First-principles data

| Formula | Space group | observed | Method | Remark | Result |
|---|---|---|---|---|---|
| PbB4O7 | Pmn21 | a = 10.86, b = 4.463, c = 4.251 Å (293 K, diffraction, on the paper's own axes) | PBEsol | - | cell parameter a 10.848 Å; b 4.454 Å; unit cell dimension c 4.243 Å |
| Cs2AgBiCl6 double perovskite | Fm-3m | a = 10.775 Å (powder X-ray diffraction at room temperature) | revTPSS | - | cell parameter a 10.851 Å |
| c-BN | - | a = 3.62 Å (zincblende, 298 K) | LAK | - | cell parameter a 3.625 Å |
| tetragonal FeSe | - | a = 3.76, c = 5.482 Å (tetragonal P4/nmm, polycrystal, 70 K, neutron powder diffraction) | revTPSS | - | cell parameter a 3.630 Å; unit cell dimension c 5.861 Å |
| pseudo-hollandite TlCr5Se8 | - | a = 18.699, b = 3.594, c = 8.942 Å (diffraction, on the paper's own axes) | r2SCAN0 | - | cell parameter a 18.941 Å; b 3.663 Å; unit cell dimension c 9.125 Å; β angle 105.42 ° |
| zircon-type ErPO4 | - | a = 6.863, c = 6.007 Å (zircon) | BLYP | - | cell parameter a 6.969 Å; unit cell dimension c 6.070 Å |
| Rb4Ge(P2S6)2 | C2/c | - | BLYP | - | cell parameter a 13.627 Å; b 8.711 Å; unit cell dimension c 25.026 Å; β angle 102.77 ° |
| Eu3S4 | I-43d | a = 8.532 Å (single crystal, 300 K) | vdW-DF3-opt2 | - | cell parameter a 8.483 Å |
| InPS4 | I-4 | a = 5.6, c = 9.02 Å (structure determination) | optB88-vdW | - | cell parameter a 5.671 Å; unit cell dimension c 9.170 Å |
| antifluorite Li2S | Fm-3m | a = 5.71 Å (fluorite, X-ray diffraction) | r2SCAN+D3 | - | cell parameter a 5.631 Å |
| EuIr2Si2 | I4/mmm | a = 4.084, c = 10.111 Å (300 K, synchrotron powder diffraction) | revPBE+D3 | - | cell parameter a 4.057 Å; unit cell dimension c 9.970 Å |
| Ba2YTaO6 | Fm-3m | a = 8.42 Å (laboratory powder X-ray diffraction) | PBE+D3 | - | cell parameter a 8.460 Å |
| ErAu2 | I4/mmm | a = 3.665, c = 8.932 Å (CaC2 type) | PBEsol | - | cell parameter a 3.648 Å; unit cell dimension c 8.869 Å |
| TiOCl | Pmmn | a = 3.789 Å (orthorhombic layered, 293 K, powder x-ray diffraction, on the paper's own axes) | optB88-vdW | - | cell parameter a 3.251 Å; b 4.005 Å; unit cell dimension c 7.506 Å |
| rock-salt AgF | Fm-3m | a = 4.92 Å (rocksalt, 298 K) | r2SCAN+rVV10 | - | cell parameter a 4.885 Å |
| Na3MoO4Cl | P4/nmm | a = 7.494, c = 5.341 Å (296 K, diffraction) | PBE0 | - | cell parameter a 7.505 Å; unit cell dimension c 5.347 Å |
| Hg3AsS4Br | P63mc | a = 7.43, c = 9.364 Å (hexagonal) | r2SCAN | - | cell parameter a 7.515 Å; unit cell dimension c 9.617 Å |
| AlSb | - | a = 6.13 Å (zincblende, 293 K) | revPBE | - | cell parameter a 6.263 Å |
| KZn4(BO3)3 | P2/c | - | r2SCAN+D4 | - | cell parameter a 6.845 Å; b 4.981 Å; unit cell dimension c 12.406 Å; β angle 92.16 ° |
| Ba3Bi2TeO9 | P-3c1 | a = 6.183, c = 14.864 Å (diffraction) | vdW-DF-cx | - | cell parameter a 6.205 Å; unit cell dimension c 14.717 Å |
| bixbyite In2O3 | Ia-3 | a = 10.117 Å (cubic bixbyite) | vdW-DF-cx | - | cell parameter a 10.179 Å |
| Rh2VSn | I4/mmm | a = 4.062, c = 7.291 Å (diffraction) | HSE06 | - | cell parameter a 4.188 Å; unit cell dimension c 6.945 Å |
| monazite-type SrSeO4 | - | b = 7.34 Å (single crystal, single-crystal X-ray diffraction, on the paper's own axes) | rVV10 | - | cell parameter a 6.937 Å; b 7.406 Å; unit cell dimension c 8.736 Å; β angle 127.20 ° |
| Eu2W3O12 | C2/c | - | BLYP | - | cell parameter a 7.897 Å; b 11.843 Å; unit cell dimension c 11.794 Å; β angle 109.84 ° |
| Gd3Ga5O12 | Ia-3d | a = 12.383 Å (cubic, single crystal) | optB86b-vdW | - | cell parameter a 12.426 Å |
| La3Ni | Pnma | - | revPBE | - | cell parameter a 7.249 Å; b 10.360 Å; unit cell dimension c 6.682 Å |
| MnPS3 | C2/m | a = 6.078, b = 10.533, c = 6.789 Å (monoclinic layered, single crystal, single-crystal XRD, on the paper's own axes) | revPBE+D3 | D3 may have made this false | cell parameter a 5.909 Å; b 10.262 Å; unit cell dimension c 6.453 Å; β angle 107.51 ° |
| BaHgS2 | Pmc21 | a = 4.217, b = 14.409, c = 7.335 Å (296 K, diffraction, on the paper's own axes) | optB86b-vdW | - | cell parameter a 4.215 Å; b 14.362 Å; unit cell dimension c 7.326 Å |
| CdSc2S4 | Fd-3m | a = 10.733 Å (spinel) | BEEF-vdW | - | cell parameter a 10.860 Å |
| AlB2-type TiB2 | P6/mmm | a = 3.032, c = 3.222 Å (hexagonal) | HSE06+D3 | - | cell parameter a 2.981 Å; unit cell dimension c 3.153 Å |
| Na3WO4Cl | P4/nmm | a = 7.518, c = 5.36 Å (293 K, diffraction) | PBE | - | cell parameter a 7.603 Å; unit cell dimension c 5.408 Å |
| YbAgGe | P-62m | a = 7.05, c = 4.14 Å (hexagonal ZrNiAl-type, 300 K, diffraction) | revPBE+D3 | - | cell parameter a 7.004 Å; unit cell dimension c 4.195 Å |